{"formula": "Ca3Zn6As3BiP2", "sg": "P31m", "case": "+1.6% uniaxial strain along [11-20], other dimensions held", "xc": "DFT-PBE", "mean nearest-neighbour distance [Å]": 2.612, "minimum first-shell distance around Zn [Å]": 2.450, "longest center-to-vertex distance in the Zn coordination polyhedron [Å]": 2.968}
{"formula": "AlBN2", "sg": "P3m1", "xc": "DFT-PBEsol", "calculated band gap [eV]": 4.02}
{"formula": "Co3IrRu2Ta2", "sg": "C2/m", "case": "+0.75% biaxial strain in the (001) plane", "xc": "DFT-PBEsol", "lattice parameter along the a axis [Å]": 9.164, "b [Å]": 5.365, "c-axis length [Å]": 5.298, "ρ [g/cc]": 14.54, "mean nearest-neighbour distance [Å]": 2.649, "minimum first-shell distance around Ru [Å]": 2.649}
{"formula": "ordered Cd0.2Zn0.8Se", "sg": "I-4m2", "case": "-2.4% biaxial strain in the (001) plane", "xc": "DFT-PBE", "lattice parameter along the a axis [Å]": 4.013, "c-axis length [Å]": 30.11, "ρ [g/cc]": 5.267, "mean nearest-neighbour distance [Å]": 2.491, "minimum first-shell distance around Cd [Å]": 2.650, "longest center-to-vertex distance in the Cd coordination polyhedron [Å]": 2.650}
{"formula": "Bi3SbTe6", "sg": "R3m", "xc": "r²SCAN+D4", "remark": "doubtful: it includes the strain energy of another functional's geometry", "heat of formation [eV per atom]": -0.22}
{"formula": "BiBr3", "sg": "P-31m", "xc": "DFT (LDA)", "reciprocal of the direction-averaged inverse hole effective mass [m₀]": 1.213}
{"formula": "ZnPbSSe", "sg": "R3m", "xc": "DFT-PBEsol", "remark": "doubtful: the cell is unstable against strain in DFT", "elastic tensor component C11 [GPa]": 56.32, "elastic tensor component C12 [GPa]": 35.80, "elastic tensor component C13 [GPa]": 29.97, "elastic tensor component C33 [GPa]": 67.36, "elastic tensor component C44 [GPa]": -22.57}
{"formula": "SnSi2GeO8", "sg": "C2", "case": "+3.6% uniaxial strain along [010], other dimensions held", "xc": "DFT (LDA)", "calculated band gap [eV]": 3.31}
{"formula": "tetragonal TiCaO3", "xc": "rigid-ion Morse (force field)", "average volume per atom [A^3/atom]": 11.3, "expt.": "volume = 11.76 Å³/atom (298 K, diffraction)"}
{"formula": "Al2ScYO6", "sg": "P-3m1", "case": "-1.2% biaxial strain in the (10-10) plane", "xc": "hybrid DFT (HSE06)", "calculated smallest direct gap [eV]": 6.071}
{"formula": "AlInSc2N4", "sg": "C2/m", "case": "+2.4% uniaxial strain along [100], other dimensions held", "xc": "DFT-PBE", "remark": "doubtful", "average electron effective mass [m₀]": 0.66}
{"formula": "ordered Ta0.6Nb0.4C", "sg": "C2/m", "case": "+1% biaxial strain in the (001) plane", "xc": "DFT-PBEsol", "lattice parameter along the a axis [Å]": 10.54, "b [Å]": 3.173, "c-axis length [Å]": 7.675, "ρ [g/cc]": 11.75, "mean nearest-neighbour distance [Å]": 2.215, "minimum first-shell distance around Ta [Å]": 2.206}
{"formula": "NbS2", "case": "sheet", "xc": "DFT-PBE", "electron work function [eV]": 5.36}
{"formula": "orthorhombic tridymite (SiO2)", "sg": "C2221", "case": "-2.4% biaxial strain in the (100) plane", "xc": "PET-OMat-S (machine-learned potential)", "strain energy [meV atom⁻¹]": 5.445, "mean biaxial stress (tension positive) [GPa]": -2.376}
{"formula": "rock-salt PbS", "case": "-1% biaxial strain in the (001) plane", "xc": "PET-OMat-S (machine-learned potential)", "average volume per atom [A^3/atom]": 26.6, "expt.": "unstrained PbS (Fm-3m): volume = 26.15 Å³/atom (diffraction)"}
{"formula": "SnNbS3Se", "sg": "P3m1", "xc": "DFT (r2SCAN)", "DOS within ~0.2 eV of EF [states/eV per atom]": 0.357}